Calculated properties

| Formula | Symmetry | System | Theory | Remark | Result | measured |
|---|---|---|---|---|---|---|
| chalcopyrite zinc tin phosphide | I-42d | Pb_Sn, on 1 of 10 sublattice sites | HSE12s+SOC | - | computed width of the largest electronic gap close to EF 1.581 eV; computed electronic gap between occupied and empty levels 1.581 eV | undoped ZnSnP2 (chalcopyrite, I-42d): band gap 1.6 eV |
| MoReS3Se | P2/m | sheet, 3 layers | r2SCAN | - | computed bandgap 0.00 eV | - |
| BiAt | C2/m | As_Bi (3-fold site), on 1 of 12 sublattice sites | rVV10 | - | energy of substitution 0.10 eV | - |
| YSc4In2N7 | C2/m | - | PBEsol | doubtful | static dielectric constant 48.5 | - |
| ordered LaGa0.8Al0.2 (101) | P4/mmm | 10.9 Å thick | r2SCAN | - | mean NN distance 2.959 Å; distance between the top and bottom atomic planes of the slab 10.81 Å; shortest interatomic distance d_min 2.597 Å | - |
| ScCo4Sb2 | P42/mnm | - | r2SCAN | - | D(E) averaged from about 0.4 eV below to about 0.4 eV above EF 0.648 states/eV per atom; spin polarization P close to the Fermi level -53.03 %; largest on-site spin moment 1.646 Bohr magnetons | - |
| La4Ti3O12 | R-3 | Mo_Ti (site 2 of 2), on 1 of 6 sublattice sites | BLYP | - | net spin magnetisation per cell 2 Bohr magnetons | - |
| Ti7VC4 | R3m | neutral Vac_C (next to 6 Ti), 24-atom supercell | PBEsol | - | D(E) averaged from about 0.4 eV below to about 0.4 eV above EF 0.782 states/eV per atom | - |